triclinic CuFeO3 (space group P-1, triclinic) was studied in r2SCAN+U+rVV10, where its highest magnetic moment on any atom equals 3.78 μB, its saturation magnetization equals 0.00 T and its min(E_non-FM) − E_FM equals -65 meV per magnetic atom.

Within DFT-r2SCAN, half-Heusler TiCoSb is found to have a shear modulus of elasticity of 85 GPa and a Young's modulus of elasticity of 215 GPa. In experiments on it, the Young's modulus is 196 GPa (sound velocities).

Within DFT-r2SCAN, tetragonal Pt6GaGe (space group I-42m, tetragonal) is found to have a calculated energy gap of 0.00 eV.

Within r2SCAN+rVV10, monoclinic Ti6N5 (space group C2/m, monoclinic) is found to have a shear modulus of elasticity of 164 GPa and a Young's modulus of elasticity of 404 GPa.

Within DFT-r2SCAN, orthorhombic CuCrZrS4 (space group Imma, orthorhombic) is found to have a mass density of 4.22 g cm⁻³, an energy relative to the most stable decomposition products of -25 meV atom⁻¹ and a cohesive energy of 4.80 eV atom⁻¹.

a hexagonal Zr5Pb3B(11-20) slab (space group P6_3/mcm, hexagonal) was studied in DFT-r2SCAN, where its work function φ equals 4.23 eV.

Sr2CuSn6 (space group Amm2) was studied in r2SCAN+rVV10, with faces that a learned potential relaxed and DFT didn't, where its formation energy of a 5 nm nanoparticle from MLIP-relaxed slabs (no DFT relaxation) equals -0.247 eV atom⁻¹.

orthorhombic GaOF (space group Pnma, orthorhombic) was studied in DFT-HSE06, where its heat of formation equals -2.30 eV atom⁻¹.